Q: What does HSE give for Sn$_{2}$GeZnSe$_{4}$ in No. 6?
A: The computed bandgap is 0.6 eV.

Measurements on unstrained FePd3 (Pm-3m) find a band gap of 0 eV (a metal, no gap).
Q: What does r²SCAN give for L12 FePd$_{3}$ (uniaxial [110] strain of -1.6%)?
A: The computed bandgap is 0.0 eV.

Task: estimate the HSE result for PbCd$_{4}$Se$_{5}$ in No. 44 (uniaxial [001] strain of -1.5%).
Answer: computed bandgap 1.9 eV

Task: estimate the sX-LDA result for Ba$_{2}$Sr$_{2}$Se$_{3}$Te in No. 47 (biaxially strained by +2% in the (001) plane, cell otherwise fixed).
Answer: computed bandgap 2.3 eV

Q: What does HSE give for Lu$_{2}$GeSe in No. 166 (using the Lu$_{2}$SiSe cell parameters)?
A: The computed bandgap is 0.0 eV.

Q: What does HSE give for AlB$_{3}$N$_{4}$ in No. 38?
A: The computed bandgap is 6.1 eV.

Task: estimate the GLLB-SC result for Zn2PbSrO2S2 in P3m1, #156 (+1.2% uniaxial strain parallel to [11-20]).
Answer: computed bandgap 4.0 eV

Task: estimate the r²SCAN result for TiNbSi$_{4}$ in No. 12 ((001) biaxial strain, ε = -1.5%).
Answer: computed bandgap 0.0 eV

Task: estimate the N12-SX result for Ga$_{2}$InPAs$_{2}$ in No. 156 ((0001) biaxial strain, ε = -3%).
Answer: computed bandgap 1.1 eV

Task: estimate the rev-vdW-DF2 result for Zn$_{4}$S$_{3}$Se in No. 38.
Answer: computed bandgap 0.0 eV

Task: estimate the HSE result for Tl2AgSb in Amm2.
Answer: computed bandgap 0.0 eV

Task: estimate the DFT-LDA result for Y$_{2}$Ag$_{2}$Cd$_{3}$ in No. 12.
Answer: computed bandgap 0.0 eV

Task: estimate the TASK result for Hf$_{4}$ZrSnN$_{8}$ in No. 38 (uniaxial [010] strain of +2.4%).
Answer: computed bandgap 0.9 eV

Task: estimate the HSE result for Zn$_{2}$GePbAs$_{4}$ in No. 121.
Answer: computed bandgap 0.0 eV

Q: What does GGA-PBEsol give for In2PbFeCl6 in R-3 (-0.8% uniaxial strain along [11-20])?
A: The computed bandgap is 0.0 eV.

Task: estimate the r²SCAN result for Rh$_{4}$GaGe$_{3}$ in No. 146.
Answer: computed bandgap 0.0 eV

Q: What does HISS give for Pd$_{2}$Pt$_{3}$Ni$_{2}$ in No. 107 (using the Co$_{2}$Pt$_{3}$Ni$_{2}$ cell parameters)?
A: The computed bandgap is 0.0 eV.

Task: estimate the MS-B86bl result for Sc$_{2}$TiZnN in No. 123.
Answer: computed bandgap 0.0 eV

Q: What does SG4 give for Ru4PtNi in Pm?
A: The computed bandgap is 0.0 eV.

Q: What does LC-ωPBE give for Pb2P2O7 in C2/m?
A: The computed bandgap is 9.4 eV.

Q: What does evGW@r2SCAN give for K$_{3}$In$_{2}$Br$_{5}$ in No. 139 ((100) biaxial strain, ε = -1.2%)?
A: The computed bandgap is 3.4 eV.

Q: What does HSE12s give for Ti$_{5}$Ir$_{3}$ in No. 229?
A: The computed bandgap is 0.0 eV.

Task: estimate the HSEsol result for TiNiAl$_{6}$ in No. 5 (uniaxial [100] strain of -2.4%).
Answer: computed bandgap 0.0 eV

Q: What does EV93 give for Ni$_{5}$Cu in No. 123?
A: The computed bandgap is 0.0 eV.

Q: What does HSE give for VMnAl$_{2}$ in No. 123 (biaxially strained by +3% in the (001) plane, cell otherwise fixed)?
A: The computed bandgap is 0.0 eV.

Task: estimate the r2SCAN+D3(BJ) result for W3MoSe4Te4 in Cm (+2% uniaxial strain along [100], other dimensions held).
Answer: computed bandgap 1.1 eV

Q: What does PBEsol+DMFT give for La$_{2}$Ni$_{4}$ZnAl$_{3}$ in No. 115?
A: The computed bandgap is 0.0 eV.

Q: What does HSE give for Mn$_{2}$MoN in No. 160 (biaxially strained by +2% in the (11-20) plane, cell otherwise fixed)?
A: The computed bandgap is 0.0 eV.

In experiments on unstrained Pb4Ga4GeS12 (P-421c), the band gap is 2.28 eV (optical absorption edge).
Q: What does HSE give for Pb$_{4}$Ga$_{4}$GeS$_{12}$ in No. 114 (biaxially strained by +3.6% in the (001) plane, cell otherwise fixed)?
A: The computed bandgap is 3.4 eV.

Task: estimate the GW (G0W0 from r2SCAN) result for Ga$_{5}$As$_{2}$Sb$_{3}$ in No. 119 (uniaxial [110] strain of +0.8%).
Answer: computed bandgap 0.9 eV

Q: What does HSE give for LaCu$_{2}$BiO$_{2}$Te$_{2}$ in No. 35 (ordered, space group P4mm)?
A: The computed bandgap is 0.7 eV.

Task: estimate the PBEsol+DMFT result for Ti3Sn in Pm-3m (-2.4% biaxial strain in the (110) plane).
Answer: computed bandgap 0.0 eV